Simulation summary

According to DFT-r2SCAN, L21 GaNbCo2 has a mean energy of a set of vacancies of 1.59 eV. At the G0W0@r2SCAN (with r2SCAN's spin-orbit coupling added) level, spinel Al2ZnSe4 shows a theoretical least direct gap by G0W0 with spin-orbit coupling of 2.87 eV and a theoretical excess of the least direct gap over the band gap by G0W0 with spin-orbit coupling of 0.00 eV. According to DFT-r2SCAN, VTi4N4 (space group I4/m) has a density of 5.35 g/cm³, an energy above competing phases of 25 meV/atom, a cohesive energy of 6.45 eV/atom and a states at Fermi level of 0.35 per eV per atom. At the r2SCAN+rVV10 level, a (001) slab of CdHg3Te4 (space group I-42m) shows an ionization potential of 5.36 eV. At the DFT-r2SCAN level, a (20-1) slab of Sn2Pt3Sb4 (space group Pm) shows a surface energy of 0.93 J/m2. According to DFT-r2SCAN, Ga3CuAs2Te2 (space group P-4m2) has a shear modulus of 36 GPa and a Young's modulus of 90 GPa. At the DFT-r2SCAN level, Ru2ThB2 (space group Fddd) shows a magnetic moment of 0.00 μB/atom. According to r2SCAN+U, Co3Cu3Te2O12 (space group R-3) has a density of 6.14 g/cm³ and an energy above competing phases of 6 meV/atom. According to DFT-r2SCAN, NiTi4Si4 (space group Pnma) has a theoretical band gap of 0.00 eV. According to DFT-HSE06, Ti3GeO8 (space group Cmmm) has a theoretical least direct gap of 3.20 eV, a theoretical band gap with spin-orbit coupling of 3.20 eV, a density of 4.74 g/cm³ and an energy above competing phases of 45 meV/atom. At the r2SCAN+U level, CoNi15Sr16O48 (space group Cm) (remark: the magnetic order is undecided) shows a magnetic moment of 0.01 μB/atom. According to the study of adsorption in HSE06+D4 (starting from r2SCAN's structures), a (001) slab of Zn4RbAs3 (space group P4/mmm) (remark: at this coverage) has an adsorption energy of H by HSE06+D4 of 1.57 eV and an adsorption energy of H less that of CO by HSE06+D4 of 1.86 eV. At the DFT-r2SCAN level, the (121) surface of CaRhAu (space group Imma) shows a surface energy of 1.18 J/m2. According to r2SCAN+rVV10, grumiplucite (Bi2HgS4) (space group C2/m) has a shear modulus of 15 GPa and a Young's modulus of 39 GPa. At the r2SCAN+rVV10 level, interstitial Ag in Cd3Zn2TeSe4 (space group Imm2) shows a volume that one added Ag atom takes up of 17.5 Å³. According to r2SCAN+rVV10, scheelite-type ReAgO4 has a volume of 13.5 Å³/atom. Experimentally, ReAgO4 (I41/a) has a volume of 14.18 Å³/atom (297 K, diffraction).